Al2Ga2P3As in Pm, at 1.5 GPa / GFN1-xTB (tight binding) / volume: 22 Å³ per atom
trigonal CrNiAs$_8$ in P$\bar{3}$1c, trigonal / GGA-PBE / maximum site-projected spin moment: 2.050 μ_B
monoclinic ordered Zr$_{0.125}$Ti$_{0.875}$N in C2/m, monoclinic, (001) biaxial strain, ε = +1% / rSCAN / electronic DOS in a window of about ±0.4 eV centered on the Fermi energy: 0.394 states/eV per atom
Ca2MgH4As2O10 in P-1 / DFT-LDA / harmonic average of the effective mass of holes over crystal directions: 3.211 mₑ
orthorhombic Ba$_2$SnTiO$_6$ in Amm2, orthorhombic / PBEsol+U / volume: 14 Å³ per atom
monoclinic Ag$_2$GeS$_3$ in Cc, monoclinic / r2SCAN meta-GGA / calculated energy gap: 0.9 eV [experiment: Ag2GeS3 (Cmc21): band gap = 1.98 eV (optical absorption edge)]
W3S5Se, sheet / HSE06@PBE / calculated minimum direct energy gap: 2.335 eV
cubic TiSiO$_4$ in F$\bar{4}$3m, cubic / r2SCAN meta-GGA / G$_{Hill}$: 28.28 GPa / Young's modulus (Voigt–Reuss–Hill average): 78.73 GPa / single-crystal elastic constant C11: 145.7 GPa / single-crystal elastic constant C12: 109.7 GPa / single-crystal elastic constant C44: 38.31 GPa
rhombohedral Bi$_3$SbS$_6$ in R$\bar{3}$m, rhombohedral / PBE0@PBE / calculated energy gap: 1.4 eV
cubic ordered Zn$_{0.5}$Cd$_{0.5}$ in Pm$\bar{3}$m, cubic, 1 GPa / GGA-PBE / cell length a: 3.374 Å / crystallographic density D$_x$: 7.686 g/cm3 / mean nearest-neighbour (NN) spacing: 2.922 Å
TlAlAs2 in P4/mmm, at 1.5 GPa / GGA-PBEsol (remark: without LO-TO splitting) / highest Γ-point phonon frequency: 227 cm-1
Ag2ZnC4N4S4 in C2/c, -1.5% uniaxial strain along [100] / GGA-PBE / calculated minimum direct energy gap: 3.138 eV
sinoite (Si$_2$N$_2$O), (001) biaxial strain, ε = -2% / HSE06@PBE / calculated minimum direct energy gap: 7.002 eV
tetragonal Ba$_3$O$_2$Te in I4/mmm, tetragonal / PW91 (remark: doubtful) / harmonic average of the effective mass of holes over crystal directions: 0.356 mₑ
tetragonal ordered Ga$_{0.5}$Al$_{0.5}$P in P$\bar{4}$m2, tetragonal, (001) biaxial strain, ε = +1% / revPBE / total energy per atom referenced to zero strain: 1.630 meV/atom / avg. in-plane stress (+ = tension): 1.240 GPa
ScBi2TiO6 in R3, -4.5% biaxial strain in the (0001) plane / GGA-PBE / volume: 13 Å³ per atom
cubic Nb$_6$AlSb in Pm$\bar{3}$, cubic, at the lattice parameters of Nb$_6$AlAs / GGA-PBE / electronic DOS in a window of about ±0.2 eV centered on the Fermi energy: 1.271 states/eV per atom
tetragonal ordered HgSe$_{0.2}$Te$_{0.8}$ in I$\bar{4}$, tetragonal / GGA-PBEsol / crystallographic density D$_x$: 7.915 g/cm3 / mean nearest-neighbour (NN) spacing: 2.747 Å / cell length a: 10.18 Å / c-axis lattice parameter: 6.445 Å / ⟨d$_{NN}$⟩ (Hg site, 4-fold coordination): 2.790 Å
1T-HfS$_2$ in P$\bar{3}$m1, trigonal, uniaxially strained by -1% along [1$\bar{1}$00] / DFT-LDA / harmonic average of the effective mass of holes over crystal directions: 0.628 mₑ
monoclinic PtPdTe$_2$S$_2$ in Pm, monoclinic / r²SCAN+D3(BJ) / electronic DOS in a window of about ±0.2 eV centered on the Fermi energy: 0.138 states/eV per atom
hexagonal Sr$_2$Pt$_5$Cd$_5$ in P$\bar{6}$m2, hexagonal / GGA-PBE / crystallographic density D$_x$: 10.90 g/cm3 / mean nearest-neighbour (NN) spacing: 2.882 Å / cell length a: 5.703 Å / c-axis lattice parameter: 9.264 Å / mean distance between the Pt site and its first-shell neighbors: 2.822 Å
hexagonal ordered WS$_{0.5}$Se$_{1.5}$ in P$\bar{6}$m2, hexagonal / PBE+D3(BJ) / volume: 19 Å³ per atom
NbSeS, free-standing 2D crystal / GGA-PBE (remark: doubtful) / work function Φ: 5.7 eV
trigonal SiC in P3m1, trigonal / PET-OMAD-S (machine-learned potential) / volume: 10 Å³ per atom [experiment: SiC (24-layer polytype, R3m): volume = 10.37 Å³/atom (diffraction)]
trigonal WNbSe$_2$Te$_2$ in P3m1, trigonal, (0001) biaxial strain, ε = +0.8% / DFT-LDA (remark: doubtful) / electronic DOS in a window of about ±0.4 eV centered on the Fermi energy: 0.477 states/eV per atom
Ni2CuAl in P3m1 / GGA-PBE / volume: 12 Å³ per atom
MnNi2 in I4/mmm / SevenNet-l3i5 (machine-learned potential) (remark: not the ground state) / single-crystal elastic constant C44: 148.6 GPa
CdMnS2 in Cm, +2.4% uniaxial strain along [100], other dimensions held / GGA-PBE / electron band mass: 0.23 mₑ
4H diamond (C) / GW (G0W0@PBEsol) / calculated energy gap: 5.8 eV [experiment: C (diamond, Fd-3m): band gap = 5.4 eV (300 K)]
orthorhombic Ti$_3$HfCN$_3$ in Amm2, orthorhombic / PET-OMat-S (machine-learned potential) / wavenumber of the lowest-lying optical phonon at the Brillouin zone centre (negative if imaginary): 129.4 cm-1
CoCu2Ni in Cmmm, on the lattice of CoPt2Ni / GGA-PBEsol / electronic DOS in a window of about ±0.2 eV centered on the Fermi energy: 1.578 states/eV per atom / average band velocity magnitude at E$_F$: 1.901 10⁵ m/s / spin polarization P close to the Fermi level: -77.23 % / maximum site-projected spin moment: 1.790 μ_B
half-Heusler NiTiSb / AM05 / formation energy: -0.5 eV/atom